HfTi2VN4 (space group P2/m, monoclinic); PET-OMat-S (machine-learned potential); cell volume per atom 10.0 Å3/atom
AgNiAl3 (space group R3m, rhombohedral); EAM (force field); cell volume per atom 15.7 Å3/atom
MgZn2O3 (space group Cm, monoclinic), Cm order with 39% unlike pairs; LDA; cell volume per atom 11.4 Å3/atom
LiBiHf2O6 (space group I-42m), at 8 GPa; CHGNet 0.3.0 (machine-learned potential); cell volume per atom 12.5 Å3/atom
La2TiMnS6 (space group Fm-3m, cubic); PBEsol; cell volume per atom 19.4 Å3/atom
Ru2CoNi (space group P4/mmm, tetragonal); PET-OMat-S (machine-learned potential); cell volume per atom 12.4 Å3/atom
Ti4CdAlC2 (space group P-6m2), +0.8% biaxial strain in the (10-10) plane; PBEsol; cell volume per atom 14.3 Å3/atom
Ti3VO8 (space group Cm, monoclinic), -1% biaxial strain in the (001) plane; r²SCAN; cell volume per atom 11.7 Å3/atom
InAlN2 (space group P-4m2, tetragonal); MACE-MPA-0 (machine-learned potential); cell volume per atom 12.9 Å3/atom
WRh3 (space group P6_3/mmc, hexagonal); SevenNet-l3i5 (machine-learned potential); cell volume per atom 14.5 Å3/atom [measured: volume 14.00 Å³/atom (diffraction)]
Si3C2 (space group Imm2, orthorhombic); LDA; cell volume per atom 11.7 Å3/atom
YSeH (space group P-6m2, hexagonal), -1.2% uniaxial strain along [11-20]; LDA; cell volume per atom 15.5 Å3/atom
Cd2ZnTe3 (space group Imm2, orthorhombic); PBE; cell volume per atom 33.8 Å3/atom
In2Ga2AlN5 (space group R3m), +3% uniaxial strain along [11-20]; LDA; cell volume per atom 10.4 Å3/atom
ZrNbCN (space group P4/mmm, tetragonal); r²SCAN; cell volume per atom 11.8 Å3/atom
Al2Cu (space group Immm, orthorhombic); PET-OMAD-S (machine-learned potential); cell volume per atom 14.2 Å3/atom [measured: Al2Cu (I4/mcm): volume 14.96 Å³/atom (diffraction)]
MnFeCo6 (space group P4/mmm, tetragonal); LDA (remark: doubtful); cell volume per atom 9.8 Å3/atom
tausonite (SrTiO3), +2.25% uniaxial strain along [111]; optB88-vdW; cell volume per atom 12.3 Å3/atom [measured: unstrained SrTiO3 (Pm-3m): volume 11.91 Å³/atom (diffraction)]
In3GaSb4 (space group P-43m, cubic); PET-OMAD-S (machine-learned potential); cell volume per atom 33.0 Å3/atom
ZB InP, -1.5% biaxial strain in the (001) plane; Vashishta (force field); cell volume per atom 24.9 Å3/atom [measured: unstrained InP (F-43m): volume 25.41 Å³/atom (diffraction)]
CeNiAs (space group P63/mmc); PBEsol; cell volume per atom 18.5 Å3/atom
3R-CaSi2 (space group R-3m, rhombohedral), +2.4% biaxial strain in the (0001) plane; PBE; cell volume per atom 23.4 Å3/atom [measured: unstrained CaSi2 (P-3m1): volume 22.25 Å³/atom (diffraction)]
WMoS2Te2 (space group P-6m2, hexagonal), at 2 GPa; PBE+D3(BJ); cell volume per atom 19.7 Å3/atom
WS2 (space group P63/mmc); MACE-MPA-0+D3(BJ) (machine-learned potential); cell volume per atom 17.9 Å3/atom [measured: volume 17.68 Å³/atom (diffraction)]